Simulation summary

Crystal  Space group  System  expt.  Theory  Remark  Result
intermetallic Ta3Mo13  Amm2  Nb substituting for Ta (site 1 of 2), 1-in-6 replacement  -  r²SCAN  -  unit-cell edge length a 8.975 Å; b-axis length 6.365 Å; unit cell dimension c 8.973 Å; doped-site bond distance d_avg, averaged over the 8 nearest neighbours 2.761 Å; relative change in mean atomic volume 0.014 %
barium yttrium sulfide (BaY2S3)  C2/m  -  -  r²SCAN  -  unit-cell edge length a 6.989 Å; b-axis length 4.030 Å; unit cell dimension c 10.30 Å; theoretical density 4.709 g/cm³; average distance from each atom to its closest neighbor 2.840 Å; average distance d_avg from S to the 6 nearest atoms 2.900 Å
Ga4AlP2As3  Imm2  Te substituting for As (site 2 of 3), 1 in 15  -  r²SCAN  -  unit-cell edge length a 3.975 Å; b-axis length 3.981 Å; unit cell dimension c 27.91 Å; doped-site bond distance d_avg, averaged over the 4 nearest neighbours 2.676 Å; relative change in mean atomic volume 1.522 %
ruthenium nickel silicide (RuNi3Si4)  R3  -  -  r²SCAN  -  unit-cell edge length a 6.354 Å; unit cell dimension c 7.909 Å
scandium indium aluminum nitride (Sc5In2AlN8)  P2/m  -  -  r²SCAN  -  unit-cell edge length a 5.519 Å; b-axis length 3.190 Å; unit cell dimension c 10.46 Å
europium copper zinc phosphide (Eu3Cu2Zn2P4)  P-3m1  As substituting for P (4-fold site), 1-in-12 replacement  -  GGA-PBEsol  -  unit-cell edge length a 4.010 Å; unit cell dimension c 14.79 Å; doped-site bond distance d_avg, averaged over the 4 nearest neighbours 2.505 Å; relative change in mean atomic volume 0.749 %
scandium tin arsenide (Sc2SnAs)  R-3m  Hf substituting for Sc, 1-in-14 replacement  -  r²SCAN  -  unit-cell edge length a 3.785 Å; unit cell dimension c 21.90 Å; doped-site bond distance d_avg, averaged over the 3 nearest neighbours 2.633 Å; relative change in mean atomic volume -0.392 %
Ti4WCo3  P4/mmm  -  -  r²SCAN  -  unit-cell edge length a 3.035 Å; unit cell dimension c 11.88 Å; theoretical density 8.381 g/cm³; average distance from each atom to its closest neighbor 2.589 Å; shortest interatomic contact 2.541 Å
Sc6PdSi2  P31m  Bi substituting for Si, 1 in 6  -  r²SCAN  doubtful: the cells may differ in a second way, such as a distortion that only some of them made, so their differences needn't come from the stated change  unit-cell edge length a 7.431 Å; unit cell dimension c 3.933 Å; doped-site bond distance d_avg, averaged over the 9 nearest neighbours 3.057 Å; relative change in mean atomic volume 1.991 %
CdCl2  Fdd2  -  CdCl2 (R-3m): density 4.047 g/cm³ (298 K, specific gravity)  GGA-PBEsol  -  unit-cell edge length a 8.039 Å; b-axis length 8.040 Å; unit cell dimension c 11.35 Å; theoretical density 3.321 g/cm³; average distance from each atom to its closest neighbor 2.468 Å; average distance d_avg from Cl to the 2 nearest atoms 2.468 Å
Pt4Ni2GeSi2  Pm  As substituting for Si (site 2 of 2), 1 in 8  -  r²SCAN  -  unit-cell edge length a 6.329 Å; b-axis length 3.574 Å; unit cell dimension c 6.388 Å; doped-site bond distance d_avg, averaged over the 9 nearest neighbours 2.531 Å; relative change in mean atomic volume 1.070 %
intermetallic CaZnSn  -  (001) film, ca. 8 Å thick, in the ordered crystal's own setting  -  GGA-PBEsol  -  unit-cell edge length a 4.630 Å; b-axis length 7.507 Å; average distance from each atom to its closest neighbor 2.846 Å; distance between the outermost atomic planes 6.906 Å
Cs4ClI3  Cmmm  -  -  r²SCAN  -  unit-cell edge length a 10.77 Å; b-axis length 15.20 Å; unit cell dimension c 5.370 Å
MgAg2SiSSe3  Cm  -  -  HSE06  -  unit-cell edge length a 8.014 Å; b-axis length 8.118 Å; unit cell dimension c 7.202 Å; theoretical density 4.563 g/cm³; average distance from each atom to its closest neighbor 2.342 Å; lattice parameter β (conventional cell) 123.4 deg
calcium tantalum oxide (Ca3TaO6)  R-3  -  -  r²SCAN  -  unit-cell edge length a 9.477 Å; unit cell dimension c 11.05 Å
iridium boride (IrB2)  Pmmn  -  -  r²SCAN  -  unit-cell edge length a 3.155 Å; b-axis length 4.530 Å; unit cell dimension c 4.022 Å; theoretical density 12.36 g/cm³; average distance from each atom to its closest neighbor 1.924 Å; shortest interatomic contact 1.809 Å
intermetallic MnAu2Ga  Fm-3m  Ge substituting for Ga, 1-in-8 replacement  -  r²SCAN  -  unit-cell edge length a 6.421 Å; doped-site bond distance d_avg, averaged over the 8 nearest neighbours 2.840 Å; relative change in mean atomic volume 0.664 %
TaWS2Se2  R3m  Br substituting for Se (next to 3 W), 1-in-8 replacement  -  r²SCAN+D3(BJ)  -  unit-cell edge length a 3.315 Å; unit cell dimension c 37.06 Å; doped-site bond distance d_avg, averaged over the 3 nearest neighbours 2.605 Å; relative change in mean atomic volume -1.365 %
PdNi2P  Cmcm  -  -  r²SCAN  -  unit-cell edge length a 3.461 Å; b-axis length 8.433 Å; unit cell dimension c 6.484 Å; theoretical density 8.942 g/cm³; average distance from each atom to its closest neighbor 2.267 Å; shortest interatomic contact 2.226 Å
Ba2PtInO6  Fm-3m  P substituting for O, 1 in 24  -  r²SCAN  -  unit-cell edge length a 8.322 Å; doped-site bond distance d_avg, averaged over the 2 nearest neighbours 2.241 Å; relative change in mean atomic volume 3.029 %
sodium selenide (NaSe2)  I-42d  Te substituting for Se (4-fold site), 1-in-32 replacement  -  r²SCAN  -  unit-cell edge length a 10.31 Å; unit cell dimension c 12.14 Å; mean dopant–nearest-neighbour distance 2.618 Å; relative change in mean atomic volume 0.935 %
ScAl2N3  P-6m2  Hg substituting for Al (site 1 of 3), 1 in 12  -  HSE06  -  unit-cell edge length a 3.497 Å; unit cell dimension c 12.81 Å; doped-site bond distance d_avg, averaged over the 5 nearest neighbours 2.215 Å; relative change in mean atomic volume 2.887 %
Sr3V2O8  R-3m  -  a = 5.621, c = 20.1 Å (powder X-ray diffraction)  HSE06  -  unit-cell edge length a 5.635 Å; unit cell dimension c 20.02 Å
intermetallic Au2CuSn  R3m  Li substituting for Au (10-fold site), 1-in-16 replacement  -  r²SCAN  -  unit-cell edge length a 4.359 Å; unit cell dimension c 13.65 Å; doped-site bond distance d_avg, averaged over the 10 nearest neighbours 2.850 Å; relative change in mean atomic volume -1.109 %